Simulation summary

We ran DFT-PBE on Cd2MgSSe2 (space group Imm2) (-3.6% biaxial strain parallel to (001)) and found that its cell volume per atom is 26.6 Å3/atom.
When CdIn2GeO6 (space group P-6m2) (at 7.5 GPa) is calculated with DFT (LDA), the cell volume per atom is 12.1 Å3/atom.
We ran MEAM (force field) on rock-salt TiN (space group Fm-3m) (-2% biaxial strain in the (001) plane) and found that its cell volume per atom is 9.2 Å3/atom. In experiments on unstrained TiN (Fm-3m), the volume is 9.49 Å³/atom (diffraction).
When Ge2SSe (space group Pmn21) is calculated with rVV10, the cell volume per atom is 23.6 Å3/atom.
We ran DFT-PBEsol on gamma''-iron mononitride (-1.2% biaxial strain parallel to (001)) and found that its cell volume per atom is 9.1 Å3/atom. Experimentally, unstrained FeN (F-43m) has a volume of 9.99 Å³/atom (diffraction).
When O2Sc2Se (space group I4/mmm) (P = 6 GPa) is calculated with DFT-PBEsol, the cell volume per atom is 13.7 Å3/atom.
We ran PET-MAD-S 1.6 (machine-learned potential) on silver copper mercury iodide (AgCuHgI4) (space group P222) and found that its cell volume per atom is 35.9 Å3/atom.
We ran DFT-PBEsol on Hg2SSe (space group P3m1) (+1% biaxial strain parallel to (0001)) and found that its cell volume per atom is 27.6 Å3/atom.